DFT results

compound & space group & lab value & functional & result \\
\hline
pyrochlore yttrium dititanate & Fd$\bar{3}$m & - & HSE06 & calculated minimum direct energy gap 4.55 eV \\
B3 K1 O9 Zn4 & P2/c, No. 13 & - & RPBE & ΔH$_f$ -1.8 eV/atom \\
orthorhombic antimony triselenide & - & a = 11.775, b = 3.975, c = 11.626 Å (orthorhombic, 300 K, Pnma setting, powder XRD, on the paper's own axes) & optB88-vdW & unit-cell edge length a 12.117 angstrom; cell length b 4.047 angstrom; lattice constant c 11.608 angstrom \\
Th$_3$Si$_2$ & P4/mbm & a = 7.841, c = 4.166 Å (tetragonal) & rev-vdW-DF2 & unit-cell edge length a 7.825 angstrom; lattice constant c 4.138 angstrom \\